Computed values

Calculations on MgZrRuRh (F-43m) with DFT-r2SCAN yield a density of states within about 0.4 eV of the Fermi energy of 0.521 states/eV per atom.
With DFT-HSE06, we obtain for Hf3Ti3CoSeS (P-6) a ΔEf of -0.71 eV/atom.
With rVV10, we obtain for CO2 (P42/mnm) (at 4 GPa) a V/N of 11.3 Å^3/atom. As measured, CO2 (Pa-3) at ambient pressure has a volume of 14.82 Å³/atom (150 K, diffraction).
Calculations on Pb2NbN3 (C2/c) with PET-MAD-S 1.6 (machine-learned potential) (remark: without LO-TO splitting) yield a highest optical phonon frequency at Γ of 931 cm⁻¹.
Calculations on Sr2Cu2O5 (Pbam) (uniaxially strained by +2.4% along [100], zero transverse strain) with HSEsol (remark: doubtful) yield a theoretical bandgap of 0.46 eV.
With r2SCAN+rVV10, we obtain for ZrNiAgSi2 (I-4m2) a V/N of 15.1 Å^3/atom.
With DFT-HSE06, we obtain for Ba3In2As2P2 (Cm) (under biaxial strain of +0.75% in the (001) plane) (remark: doubtful: the result may have an error that comes from the set-up or the analysis) a strain along the (001) plane normal of 0.327 %.
With optB88-vdW, we obtain for C4H9Cl2F3O3PSSb (P21/c) a CBM effective mass of 2.85 m_0.
Calculations on NiPt (Pmma) (external pressure of 6 GPa) with DFT-PBEsol yield a net spin moment of 0.48 μB/atom. When NiPt (disordered, Fm-3m) at ambient pressure is measured, the saturation moment per atom is 0.25 μB (disordered, vibrating sample magnetometer).
With DFT-HSE06, we obtain for Mg2AgAu3Zn10 (Cm) a density of states within about 0.4 eV of the Fermi energy of 0.234 states/eV per atom.
With DFT-r2SCAN, we obtain for TiCoCuIr (F-43m) (remark: doubtful) a density of states within about 0.2 eV of the Fermi energy of 1.121 states/eV per atom, a mean Fermi velocity ⟨vF⟩ of 2.429 10⁵ m/s, a spin polarization around the Fermi energy of -11.14 % and a maximum local spin moment of 1.893 μ_B.
With DFT-r2SCAN, we obtain for BaCF (C2/m) a ΔEf of -2.19 eV/atom.
Calculations on CdZn5S6 (R3) (uniaxially strained by +4.5% along [11-20], zero transverse strain) with Stillinger-Weber (force field) yield a strain energy of 14.73 meV per atom and a uniaxial tensile stress (negative in compression) of 5.170 GPa.
Calculations on Pb4MgSe2Te3 (I4mm) with DFT-PBEsol yield a CBM effective mass of 0.18 m_0.
With SevenNet-l3i5 (machine-learned potential), we obtain for Cu2ZnGeTe4 (Ama2) a bulk modulus B of 44 GPa.
Calculations on Na2LiCoH6 (P-3m1) with DFT-HSE06 yield a theoretical bandgap of 4.23 eV.